{"formula": "Cs4PbO3", "sg": "P21", "xc": "r2SCAN+rVV10", "volume [Å³/atom]": 28.5, "measured": "volume = 29.84 Å³/atom (diffraction)"}
{"formula": "GaPdHf2", "sg": "Amm2", "xc": "r²SCAN", "formation energy [eV/atom]": -0.59}